compound, space group, system, functional, remark, result, measured
hexagonal diamond silicon, -, (0001) in-plane biaxial strain of +0.75%, PBEsol, without LO-TO splitting, top zone-centre optical mode 499 cm-1, "unstrained Si (4-layer polytype, P63/mmc): highest zone-centre phonon = 516 cm⁻¹ (powder, Raman at room temperature)"
Co2FeZn, "P4/mmm, tetragonal", -, PBEsol, -, calculated energy gap 0.00 eV, -
HgGaAlSe4, "I-4, tetragonal", -, PBEsol, -, mean electronic dielectric constant ε_∞ 8.071; isotropically averaged refractive index n(λ → ∞) 2.841, -
Ag2GeS3, Cc, -1% biaxial strain in the (010) plane, PET-OMAD-S (machine-learned potential), -, minimum optical phonon frequency ω_min at the Γ point (imaginary modes negative) 19.88 cm-1, -
Ti4In3, P6/mmm, -, WC, without LO-TO splitting, top zone-centre optical mode 283 cm-1, -
Sc2ZrO, "Cmmm, orthorhombic", -, SevenNet-0 (machine-learned potential), doubtful: it relaxed to a cell whose proportions differ from the given one's by over 8%, bulk modulus B_0 141 GPa, -
ordered BaMgAl0.5Ga2.5, "C222, orthorhombic", -, PBEsol, doubtful: it relaxed to a cell whose proportions differ from the given one's by over 8%, calculated energy gap 0.00 eV, -
TaTiZn4, "Pmmm, orthorhombic", -, r²SCAN, -, density 9.076 g cm⁻³; ⟨d_NN⟩ 2.561 Å; lattice parameter along the a axis 2.921 Å; length of lattice vector b 4.211 Å; c-axis length 7.294 Å; ⟨d⟩ from the Ta site to its 14 NNs 2.852 Å, -
ordered InGaGeTe0.5Se2.5, "Amm2, orthorhombic", -, LDA, -, calculated energy gap 0.00 eV, -
MgSn, P-6m2, on the lattice of InSn, HSE06, -, calculated energy gap 0.00 eV, -
Th4N4Cl3F, Cm, -, PBEsol, doubtful: the cell and its end members may not have kept one structure, mixing energy relative to ThNF and ThNCl in the R-3m structure 16.91 meV atom⁻¹, -
AlN, P63/mmc, -, r²SCAN, -, energy difference ΔE with respect to the wurtzite phase 340.4 meV atom⁻¹, -
TaMoAu, Cmmm, -, HSE06, doubtful: the cell and its end members may not have kept one structure, mixing energy relative to Ta2Au and Mo2Au in the Fmmm structure -112.1 meV atom⁻¹, -
CsAcTeSe, "R3m, rhombohedral", -, HISS, -, calculated min. direct gap 3.299 eV, -
TaW2Mo, F-43m, -, LDA, -, c44 116.1 GPa; ν_VRH 0.306; polycrystalline longitudinal sound velocity 5.255 km s⁻¹; aggregate shear-wave velocity V_S 2.779 km s⁻¹; Debye temperature from elastic constants 369.9 K, -
copper(I) dicyanamide (CuC2N3), "Cmcm, orthorhombic", "+2% (001) biaxial strain, out-of-plane dimension fixed", HSE06+D3, -, ⟨d_NN⟩ 1.290 Å; shortest N nearest-neighbour distance 1.163 Å; largest N–ligand distance in the first coordination shell 1.280 Å, -
ordered BeSe0.4Te0.6, "I-4m2, tetragonal", -, GFN1-xTB (tight binding), -, volume per atom 19.7 Å^3/atom, -
PtCuPS2, "Cmc21, orthorhombic", -, PET-OMat-S (machine-learned potential), without LO-TO splitting, top zone-centre optical mode 464 cm-1, -
zirconium germanate (ZrGeO4), "I41/a, tetragonal", -, r²SCAN, without LO-TO splitting, top zone-centre optical mode 794 cm-1, "highest zone-centre phonon = 802 cm⁻¹ (powder, Raman spectroscopy)"
La2Zn3, "P-3m1, trigonal", -, LDA (VWN), -, density of states within about 0.2 eV of the Fermi energy 0.798 states/eV per atom, -
AlB3N4, "P-43m, cubic", -, r²SCAN, -, lattice parameter along the a axis 3.823 Å; density 3.430 g cm⁻³; ⟨d_NN⟩ 1.639 Å; shortest B nearest-neighbour distance 1.620 Å; largest B–ligand distance in the first coordination shell 1.620 Å, -
Sn3CGe2, I-4m2, -, MACE-MPA-0 (machine-learned potential), -, minimum optical phonon frequency ω_min at the Γ point (imaginary modes negative) 55.10 cm-1, -
Ta4HfNb3C4, P1, -, r²SCAN, -, polycrystalline longitudinal sound velocity 5.781 km s⁻¹; aggregate shear-wave velocity V_S 3.178 km s⁻¹; Debye temperature from elastic constants 435.6 K, -
Ca2HgZnSe4, R3m, on the lattice of Ca2HgZnS4, GW (G0W0@HSE06), -, calculated min. direct gap 2.106 eV, -
Nb3In, "Cmmm, orthorhombic", -, HSE06, -, density of states within about 0.2 eV of the Fermi energy 0.751 states/eV per atom; average Fermi velocity 4.993 10⁵ m/s, -
ordered Cd0.5Zn0.5Se0.75Te0.25, "C2, monoclinic", -, HSE06, -, electron effective mass 0.11 mₑ, -
ordered ZrIn0.5Al0.5, "I-4m2, tetragonal", -, PBEsol, -, density of states within about 0.2 eV of the Fermi energy 0.601 states/eV per atom; average Fermi velocity 3.202 10⁵ m/s; G_Hill 41.44 GPa; VRH Young's modulus 109.8 GPa; c11 148.0 GPa; c12 133.6 GPa, -
ordered PtSi0.25Ge0.75, "R3m, rhombohedral", keeping the Sn4SiGe3 lattice, PET-OMAD-S (machine-learned potential), "doubtful: a control may not isolate what it is meant to, or may not be quite as described", minimum optical phonon frequency ω_min at the Γ point (imaginary modes negative) 21.33 cm-1, -
tetragonal zircon BiVO4, I41/amd, -, PBEsol, -, volume per atom 14.2 Å^3/atom, volume = 14.63 Å³/atom (diffraction)
BaTiN2, "I-42d, tetragonal", -, PBEsol, without LO-TO splitting, top zone-centre optical mode 842 cm-1, -
Ga4PAsSb2, Pmm2, -, PBEsol, -, formation energy from the elements -0.19 eV per atom, -
Zr3S4Se2, "P3m1, trigonal", -, HSE06+D3(BJ), -, calculated min. direct gap 1.778 eV, -